DFT results

Compound  Space group  Case  Functional  Result  measured
orthorhombic Sc(SeO₃)Cl  Pnma, No. 62  -  r2SCAN+rVV10  average volume per atom 16 Å³ per atom  -
gaspéite (NiCO₃)  -  -  r2SCAN meta-GGA  highest magnetic moment on any atom 1.67 μB; μ_0M_s 0.00 T; energy of the lowest non-ferromagnetic order relative to the ferromagnetic state -9 meV per magnetic atom  ordered moment = 1.9 μB (for Ni, at 4.5 K, by neutron diffraction, on a powder)
rhombohedral Y₄Ti₃SnO₁₄  R-3m, No. 166  -  an optimally tuned hybrid with spin-orbit coupling  calculated band gap 5.2 eV  -
monoclinic RuRh₁₆Pt₇  Cm, No. 8  (001) slab  r2SCAN meta-GGA  surface energy σ 2.5 J/m²  -